Simulation summary

Task: estimate the r2SCAN+rVV10 result for C4H18B10N2 [C2/c].
Answer: bulk modulus B 14 GPa

Measurements on VPd3 (I4/mmm) find a bulk modulus of 180.3 GPa (ultrasonic sound velocities at 10 MHz).
Task: estimate the r²SCAN result for L12 VPd3.
Answer: bulk modulus B 179 GPa

Q: What does r²SCAN give for the Sc-Rh-Zn compound Sc5Rh4Zn [P4/mmm]?
A: The bulk modulus B is 130 GPa.

Task: estimate the r2SCAN+U result for Sr3CrSbO7 [I4mm].
Answer: bulk modulus B 132 GPa

Task: estimate the r2SCAN+U result for Mg2CoV2O8 [Cmce].
Answer: bulk modulus B 124 GPa

Task: estimate the r²SCAN result for Na6HF5 [C2/m].
Answer: bulk modulus B 48 GPa

Q: What does r²SCAN give for the ytterbium rhodium germanide YbRhGe [Pnma]?
A: The bulk modulus B is 113 GPa.

Task: estimate the r²SCAN result for the Pd-Ag compound Pd2Ag5 [C2/m].
Answer: bulk modulus B 124 GPa

Task: estimate the r²SCAN result for MnAuSb2 [Pm].
Answer: bulk modulus B 72 GPa

Q: What does r2SCAN+rVV10 give for the copper rhodium telluride CuRhTe4 [P2/m]?
A: The bulk modulus B is 42 GPa.

When Au (Fm-3m) is measured, the bulk modulus is 173.2 GPa (300 K).
Task: estimate the r²SCAN result for gold (Au).
Answer: bulk modulus B 154 GPa

Task: estimate the r²SCAN result for Zn4Al [R-3m].
Answer: bulk modulus B 88 GPa

Q: What does r2SCAN+U give for Ba3Fe3NbSi2O14 [P321]?
A: The bulk modulus B is 91 GPa.

Q: What does r2SCAN+U give for the barium cerium tantalum oxide Ba2CeTaO6 [C2/m]?
A: The bulk modulus B is 134 GPa.

Q: What does r²SCAN give for the strontium gallium silicide Sr2GaSi [Amm2]?
A: The bulk modulus B is 40 GPa.

Q: What does r2SCAN+rVV10 give for Y2AgBi4 [P-4m2]?
A: The bulk modulus B is 64 GPa.

Q: What does r²SCAN give for the Tb-Mn compound Tb6Mn23 [Fm-3m]?
A: The bulk modulus B is 67 GPa.

Task: estimate the r2SCAN+rVV10 result for C9H9CuIN3 [P-1].
Answer: bulk modulus B 13 GPa

Task: estimate the r²SCAN result for the Sc-Co-Cu compound Sc8CoCu2 [C2/m].
Answer: bulk modulus B 71 GPa

Q: What does r2SCAN+U give for the copper nickel gold oxide CuNiAuO4 [Imma]?
A: The bulk modulus B is 163 GPa.

Task: estimate the r²SCAN result for Ti3ON3 [I-43m].
Answer: bulk modulus B 176 GPa

Task: estimate the r²SCAN result for the La-Sc-Zr-Pt compound La2ScZrPt2 [Ibam].
Answer: bulk modulus B 85 GPa

Q: What does r²SCAN give for LiSbF6 [R-3]?
A: The bulk modulus B is 18 GPa.

Q: What does r²SCAN give for the Mg-Fe-Rh compound MgFe2Rh3 [P4/mmm]?
A: The bulk modulus B is 177 GPa.

Q: What does r²SCAN give for the Sr-Rh-Zn compound SrRh2Zn2 [I4/mmm]?
A: The bulk modulus B is 91 GPa.

Q: What does r²SCAN give for the calcium rhodium gallium silicide CaRh3GaSi [P-6m2]?
A: The bulk modulus B is 151 GPa.

Task: estimate the r2SCAN+rVV10 result for C18H26Lu2N2O20 [P-1].
Answer: bulk modulus B 18 GPa

Task: estimate the r²SCAN result for Fe2Pd3 [I4/mmm].
Answer: bulk modulus B 178 GPa

Task: estimate the r²SCAN result for the iron cobalt silicide FeCo6Si3 [P21/m].
Answer: bulk modulus B 235 GPa

Task: estimate the r²SCAN result for the Fe-Co-Ga compound FeCoGa2 [I4/mmm].
Answer: bulk modulus B 156 GPa

Task: estimate the r²SCAN result for CaCuAuSi2 [I-4m2].
Answer: bulk modulus B 103 GPa

Task: estimate the r2SCAN+rVV10 result for InSiSe3 [C2/m].
Answer: bulk modulus B 26 GPa